DFT results

| Compound | Symmetry | System | observed | Method | Volume [Å³ per atom] |
|---|---|---|---|---|---|
| Pb5S2SeTe2 | I4mm | at 1 GPa | - | PET-MAD-S 1.6 (machine-learned potential) | 30.4 |
| β-Nb2C | P-31m, #162 | ε_[11-20] = -2%, uniaxial | - | PET-OMAD-S (machine-learned potential) | 13.7 |
| TaRuCoGa | F-43m, #216 | (111) biaxial strain, ε = +2% | - | GGA-PBEsol | 14.0 |
| Ta2PtSiGe | I4/m, #87 | - | - | r²SCAN | 15.5 |
| Ta3Ir2 | P4/mmm, #123 | - | - | SOGGA11 | 16.8 |
| ZrPtS4 | P2/m | +2% biaxial strain in the (100) plane | - | MACE-MPA-0+D3(BJ) (machine-learned potential) | 20.7 |
| Sr3V2O8 | R-3m | +1.5% uniaxial strain along [1-100] | unstrained Sr3V2O8 (R-3m): volume 14.10 Å³/atom (diffraction) | MACE-MPA-0 (machine-learned potential) | 14.8 |
| Cd3HfRh8 | P3m1 | - | - | GGA-PBEsol | 15.8 |